- NiCu5 (space group C2/m), +1% biaxial strain in the (001) plane: LDA calculated E_gap 0.00 eV
- InScN2 (space group P4/mmm): SCAN calculated E_gap 0.73 eV
- TiPbO4 (space group Cmmm), (001) in-plane biaxial strain of -1.2%: LDA calculated E_gap 0.94 eV
- MoSSe (space group P63mc): HSE06@PBE (remark: doubtful: the k-points may have missed a band edge, or a crossing of bands) calculated E_gap 1.12 eV; vs experiment: MoSSe (P3m1): band gap = 1.96 eV (film, 1 layer, 13 K, scanning tunnelling spectroscopy)
- bismuth(III) oxyiodide (space group Pnma): r²SCAN+rVV10 calculated E_gap 2.33 eV; vs experiment: BiOI (P4/nmm): band gap = 1.77 eV
- GaSc2N3 (space group P-3m1): GW (G₀W₀@PBEsol) calculated E_gap 1.82 eV
- Ga3In2As5 (space group R3m), (0001) in-plane biaxial strain of +1.5%: LDA calculated E_gap 0.00 eV; vs experiment: Ga0.6In0.4As (alloy, F-43m): band gap = 0.9 eV (polycrystal, direct, n-type, extrapolated to 0 K, optical absorption)
- FeLiN (space group P63mc), +1.5% uniaxial strain parallel to [0001]: HSE06 calculated E_gap 0.96 eV
- Ga2Al2P3As (space group Pm), uniaxial strain ∥ [100]: +1.6%, transverse dimensions constant: LDA calculated E_gap 1.03 eV
- Ba2ZrTiO6 (space group P4/mmm): r2SCAN calculated E_gap 2.60 eV; vs experiment: Ba2ZrTiO6 (alloy, Pm-3m): band gap = 3.3 eV (diffuse reflectance)
- tungsten(VI) sulfide (space group Imma), +2% biaxial strain parallel to (010), zero out-of-plane strain: PBE calculated E_gap 0.00 eV
- Zn4SSe2Te (space group Pmm2), uniaxial strain ∥ [100]: +2%, transverse dimensions constant: HSE03 calculated E_gap 1.84 eV
- wurtzite magnesium telluride, pressure: 6 GPa: PBEsol calculated E_gap 2.73 eV; vs experiment: MgTe (β, wurtzite, P63mc) at ambient pressure: band gap = 3.49 eV (direct)
- Ta2YLaO8 (space group P2): HSE06@PBE calculated E_gap 5.86 eV
- tetragonal PbTiO3 (space group P4mm), -2.25% uniaxial strain along [001]: PBE0 calculated E_gap 3.89 eV
- AlInCdO4 (space group R3m), (11-20) in-plane biaxial strain of +1.6%: PBEsol calculated E_gap 0.89 eV